Simulation summary

When Ti₂FeGa₂ (I4₁/amd, #141) is calculated with r2SCAN meta-GGA, the volume per atom is 15 Å³ per atom.

When Y₆C₃Te₂ (C2/m, #12) is calculated with r2SCAN meta-GGA, the volume per atom is 23 Å³ per atom.

We ran r2SCAN meta-GGA on Mg₄Rh₂Ag (R3̄m, #166) and found that its volume per atom is 17 Å³ per atom.

When Sr4BiAsN (Cmcm) is calculated with r2SCAN+rVV10, the volume per atom is 30 Å³ per atom.

When Cs₄Pu₃Si₄O₁₇ (P1, #1) is calculated with r2SCAN+U, the volume per atom is 18 Å³ per atom.

When ordered Rb₀.₅K₀.₅CoBr₃ (C2/c, #15) is calculated with r2SCAN+U+rVV10, the volume per atom is 34 Å³ per atom.

We ran r2SCAN meta-GGA on Ag₂AsS₂ (Pc, #7) and found that its volume per atom is 21 Å³ per atom. When Ag2AsS2 (Pc) is measured, the volume is 21.05 Å³/atom (diffraction).

We ran r2SCAN meta-GGA on BaLaZnRuO₆ (I4̄, #82) and found that its volume per atom is 13 Å³ per atom.